Task: estimate the r2SCAN meta-GGA result for Mn2Rh3Ge [P63/mmc] (remark: not the ground state).
Answer: net magnetic moment 1.48 μB/atom

Q: What does r²SCAN+rVV10 give for cubic Zn12Cr [Im-3] (remark: not the ground state)?
A: The net magnetic moment is 0.26 μB/atom.

Q: What does HSE06 hybrid DFT give for AuCu3-type UPb3 [Pm-3m] (remark: not the ground state; doubtful: the cell isn't fully relaxed)?
A: The net magnetic moment is 0.75 μB/atom.

Q: What does r2SCAN meta-GGA give for monoclinic Fe2Y4Cd3 [P2/m] (in the Mg3Y4Fe2 lattice)?
A: The net magnetic moment is 0.40 μB/atom.

Task: estimate the HSE12s result for rhombohedral AmRbO2F2 [R-3m] (ε_biax = +2.25% in the (11-20) plane, all other strains zero).
Answer: net magnetic moment 0.67 μB/atom

Task: estimate the vdW-DF-C09 result for tetragonal Ni7W [I4/mmm] (in the WPd7 lattice).
Answer: net magnetic moment 0.21 μB/atom

Task: estimate the DFT (PBEsol) result for monoclinic Pt2CoFe9 [C2/m] (under biaxial strain of +4.5% in the (001) plane).
Answer: net magnetic moment 2.29 μB/atom

Q: What does rMS-RPBEl give for tetragonal GaNi6Mn [P4/mmm]?
A: The net magnetic moment is 0.76 μB/atom.

Q: What does DFT (PBEsol) give for rhombohedral Cu4AgPt2Ru [R-3m] (under biaxial strain of +1% in the (11-20) plane)?
A: The net magnetic moment is 0.25 μB/atom.

Q: What does BEEF-vdW give for monoclinic Fe2S3N [C2/m] (C2/m atomic arrangement with 0% mixed pairs)?
A: The net magnetic moment is 0.17 μB/atom.

Q: What does mBEEF give for orthorhombic ordered W0.5Mo0.5IrCo2 [Amm2]?
A: The net magnetic moment is 0.46 μB/atom.

Task: estimate the rVV10 result for rhombohedral OsNa2Cl6 [R-3] (under biaxial strain of -0.5% in the (0001) plane).
Answer: net magnetic moment 0.22 μB/atom

Q: What does r2SCAN meta-GGA give for rhombohedral Fe17La2 [R-3m]?
A: The net magnetic moment is 2.20 μB/atom.

Task: estimate the HSE06 hybrid DFT result for CoRh2Se4 [C2/m].
Answer: net magnetic moment 0.15 μB/atom

Q: What does rVV10 give for trigonal In3Ir2Co [P-3m1]?
A: The net magnetic moment is 0.17 μB/atom.

Task: estimate the DFT (PBEsol) result for tetragonal Al4Co5Fe [P4/mmm] (under an applied pressure of 20 GPa).
Answer: net magnetic moment 0.48 μB/atom

Q: What does DFT (PBEsol) give for tetragonal PdPt4Fe [P4/mmm] (FM configuration) (remark: doubtful)?
A: The net magnetic moment is 0.59 μB/atom.

Q: What does HSE06 hybrid DFT give for hexagonal Ni7Pt [P-6m2] (remark: doubtful: the cells may be in different spin or electronic states, so their differences needn't come from the stated change)?
A: The net magnetic moment is 0.79 μB/atom.

Task: estimate the HISS result for monoclinic Au3Pd5Co2Fe2 [Cm].
Answer: net magnetic moment 1.07 μB/atom

Q: What does r2SCAN meta-GGA give for trigonal NbTiCrN3 [P3m1]?
A: The net magnetic moment is 0.41 μB/atom.

Task: estimate the r2SCAN meta-GGA result for PtNi [Pmmn] (+2% uniaxial strain along [001]).
Answer: net magnetic moment 0.63 μB/atom
In the lab, unstrained PtNi (disordered, Fm-3m) shows a saturation moment per atom of 0.25 μB (disordered, vibrating sample magnetometer).

Q: What does PBEsol+SOC give for double perovskite ReCdBa2O6?
A: The net magnetic moment is 0.09 μB/atom.
In experiments on ReCdBa2O6 (I4/m), the saturation moment per atom is 0.021 μB (polycrystal, 2 K, magnetometry at 7 T).

Q: What does PBEsol+SOC give for infinite-layer NiLaO2 (uniaxial [001] strain of +1.6%)?
A: The net magnetic moment is 0.03 μB/atom.

Task: estimate the rVV10 result for monoclinic MoNbTi2Se8 [Cm] (under biaxial strain of +0.5% in the (100) plane).
Answer: net magnetic moment 0.08 μB/atom

Q: What does r2SCAN meta-GGA give for orthorhombic VPSe [Immm]?
A: The net magnetic moment is 0.26 μB/atom.

Task: estimate the PBEsol+SOC result for Mn3IrCu2Al3 [P-62m] (at 12 GPa).
Answer: net magnetic moment 1.05 μB/atom

Q: What does r2SCAN meta-GGA give for monoclinic Pt2Pd3Co4 [C2/m]?
A: The net magnetic moment is 1.08 μB/atom.

Task: estimate the mBEEF result for tetragonal Lu2PrMg5 [I4/mmm].
Answer: net magnetic moment 0.33 μB/atom

Q: What does DFT-LDA give for tetragonal CuUAs2 [P4/nmm] (under biaxial strain of +1.5% in the (001) plane)?
A: The net magnetic moment is 0.51 μB/atom.
In the lab, unstrained CuUAs2 (P4/nmm) shows a saturation moment per atom of 0.3175 μB (single crystal, magnetisation).

Task: estimate the r2SCAN meta-GGA result for cubic Mo2Bi2O7 [Fd-3m].
Answer: net magnetic moment 0.36 μB/atom

Task: estimate the AM05 result for hexagonal Fe3W2Si [P6_3/mmc] (120-degree spin ordering).
Answer: net magnetic moment 0.00 μB/atom

Q: What does HSE06 hybrid DFT give for rhombohedral OsLiBr6 [R-3m] (under an applied pressure of 1 GPa)?
A: The net magnetic moment is 0.38 μB/atom.